Calculated properties

When Ag3Sn (Pmmn) is measured, a = 2.99, c = 4.81 Å (on the paper's own axes) and the density is 9.83 g/cm³ (aged filings). Within PBEsol, orthorhombic Ag₃Sn is found to have a cell parameter a of 4.787 Å, a unit-cell edge length b of 5.921 Å, a c of 5.125 Å, a theoretical density of 10.11 g/cm^3, an average nearest-neighbour interatomic distance of 2.918 Å and a minimum distance between any two atoms of 2.910 Å.
Within PBEsol, NiCu intermetallic [C2/m] is found to have an average DOS within approximately ±0.2 eV of the Fermi level of 1.047 states/eV per atom, an average electron speed at the Fermi level of 2.425 10⁵ m/s and a highest spin moment of any atom of 0.268 Bohr magnetons.
Within LDA, a two-dimensional structure of BeSiCTe [R3m] (3 layers) (remark: doubtful) is found to have a vacuum work function of 5.18 eV.
Within PBE, a tantalum atom occupying a molybdenum lattice site (site 2 of 2) in ordered W₀.₅Mo₀.₅SSe [Pm] (1 in 4) (remark: doubtful) is found to have a cell spin magnetic moment of 0.118 Bohr magnetons and a highest spin moment of any atom of 0.018 Bohr magnetons.
A sheet of InGa5Te5Se [Cm] (1 layer) was studied in PBE+D3(BJ), where its average nearest-neighbour interatomic distance equals 2.579 Å, its vertical height h between the lowest and highest atoms equals 5.494 Å, its cell parameter a equals 4.078 Å and its unit-cell edge length b equals 23.45 Å.
Within LDA, a neutral Pb vacancy in PbSnSe2Te [R3m] (35-atom cell, from the pure elements) (remark: doubtful: it includes the strain energy of another functional's geometry) is found to have a formation energy of 2.21 eV.
Within PBE, ZrNb₂Mn₈Al intermetallic [P3m1] is found to have an average DOS within approximately ±0.4 eV of the Fermi level of 1.227 states/eV per atom, a spin polarization ratio near the Fermi energy of 2.26 %, a highest spin moment of any atom of 1.202 Bohr magnetons and a mixing energy relative to Zr₃Mn₈Al and Nb₃Mn₈Al in the P3m1 structure of 1.432 meV/atom.
GaAlN2 [Pm] was studied in HSE06@PBE, where its calculated maximum gap around the Fermi energy equals 4.296 eV and its calculated E_gap (HOMO-LUMO) equals 4.296 eV.
When ZrTiO4 (alloy, Pbcn) is measured, the band gap is 3.65 eV (diffuse reflectance at room temperature). ZrTiO4 [P2/c] was studied in HSEsol, where its calculated bandgap equals 4.27 eV.
In the lab, bulk SiO2 (P42/mnm) shows an optical gap of 8.75 eV (single crystal, 290 K, optical absorption threshold). a (001)-oriented alpha-cristobalite SiO₂ surface (8.8 Å film) was studied in HSE06@PBE, where its calculated smallest valence-to-conduction band gap at the same k-point equals 5.509 eV.
Sr₂Pt₅Cd₅ intermetallic [Amm2] was studied in r2SCAN, where its average DOS within approximately ±0.4 eV of the Fermi level equals 0.390 states/eV per atom.
In the lab, Sr2Ge (Pnma) shows a = 8.153, b = 5.166, c = 9.593 Å (diffraction, on the paper's own axes). orthorhombic Sr₂Ge [Pnma] was studied in PBE, where its cell parameter a equals 8.191 Å, its unit-cell edge length b equals 5.196 Å, its c equals 9.666 Å, its theoretical density equals 4.002 g/cm^3, its average nearest-neighbour interatomic distance equals 3.230 Å and its minimum distance between any two atoms equals 3.204 Å.
Within PBE, a neutral missing titanium atom (14-fold site) in Ti₆GaBSb [P6̄] (27-atom cell) is found to have an average DOS within approximately ±0.4 eV of the Fermi level of 0.983 states/eV per atom.
Within PBEsol, a neutral Al vacancy (site 3 of 3) in ScAl3O6 [R3] (40-atom cell) is found to have a mean radial shift ⟨Δr⟩ of the defect's first neighbours (negative if inward) of 0.187 Å and a greatest distance moved by any host atom of 0.399 Å.
Within PET-OMat-S (machine-learned potential), a (101̄0) slab of LiZrTa intermetallic [P6₃/mmc] (12.4 Å film) is found to have a surface energy per unit area of 1.39 J/m2.
Within PBE, a neutral native phosphorus interstitial in Hf₃Si₃P₈ [Imm2] (28-atom cell) is found to have an average DOS within approximately ±0.4 eV of the Fermi level of 0.358 states/eV per atom.
ordered Cd₀.₂Mg₀.₆Zn₀.₂Te [Pm] was studied in PET-OMat-S (machine-learned potential), where its bulk modulus B0 equals 35 GPa.
Within PBE, a neutral phosphorus antisite on the gallium site (site 2 of 2) in ordered Ga₀.₇₅Al₀.₂₅P [Pmm2] (32-atom cell) is found to have a mean radial shift ⟨Δr⟩ of the defect's first neighbours (negative if inward) of 0.048 Å and a greatest distance moved by any host atom of 0.075 Å.
The (100) surface of CoCu2 [I4/mmm] (6.1 Å film) was studied in r2SCAN, where its magnetic moment per atom equals 0.60 μB/atom.
Within r2SCAN, the (010) surface of Pd7Se2 [P21/c] (8.0 Å film) (remark: doubtful: it includes the strain energy of another functional's geometry) is found to have a surface energy per unit area of 1.07 J/m2.
Within rev-vdW-DF2, ScInGe2Sb2Te8 [R3m] (remark: doubtful: the cell and its end members may not have kept one structure) is found to have a mixing energy relative to ScGeSbTe₄ and InGeSbTe₄ in the R3m structure of 1.695 meV/atom.
Within MS2, Ca2AsCl [P3m1] is found to have a mean atomic volume of 30.2 Å³ per atom.
When SnO2 (P42/mnm) is measured, the band gap is 3.5 eV (n-type electrode). Within PBEsol, the (110) surface of rutile SnO2 [P42/mnm] (6.7 Å film) is found to have a calculated smallest valence-to-conduction band gap at the same k-point of 1.195 eV.
La2HfZrO7 [Imma] was studied in revPBE, where its calculated bandgap equals 4.17 eV.
Within PBE, a neutral silicon antisite on the tin site (next to 1 Ge and 3 Si) in SnGeSi [P3m1] (36-atom cell, from the pure elements) is found to have a formation energy of -0.04 eV.
a (101)-oriented ordered Ba₀.₅Sr₀.₅Cl₂ surface [P4/mmm] (16.3 Å film) was studied in HSE06@PBE, where its calculated bandgap equals 6.52 eV.
A (112̄0) slab of NiFe intermetallic [R3̄m] (5.0 Å film) was studied in PBE, where its average DOS within approximately ±0.2 eV of the Fermi level equals 1.112 states/eV per atom, its spin polarization ratio near the Fermi energy equals -66.79 % and its highest spin moment of any atom equals 2.961 Bohr magnetons.
Within PBEsol, Ga₂AlN₂P [Cm] is found to have a calculated E_gap (HOMO-LUMO) of 0.000 eV.
Al₂B₂N₂AsP [Pmm2] was studied in LDA, where its mean atomic volume equals 14.4 Å³ per atom.
A (100) slab of Fe₂Co intermetallic [Fmmm] (4.2 Å film) was studied in LDA, where its average DOS within approximately ±0.2 eV of the Fermi level equals 1.532 states/eV per atom, its spin polarization ratio near the Fermi energy equals -71.16 % and its highest spin moment of any atom equals 2.994 Bohr magnetons.
Cl substituting for O (3-fold site) in BaPbZr2O6 [Pmm2] (8.33% Cl) was studied in PBE, where its cell parameter a equals 4.477 Å, its unit-cell edge length b equals 8.379 Å, its c equals 4.196 Å, its average of the 2 shortest interatomic distances from the doping site equals 2.549 Å and its volume change per atom equals 4.860 %.
ordered Hg₀.₅Zn₀.₂₅Cd₀.₂₅Te [I4̄2m] was studied in PBE (remark: doubtful: the gap is so narrow that the bands may be inverted), where its electron effective mass equals 0.02 m₀.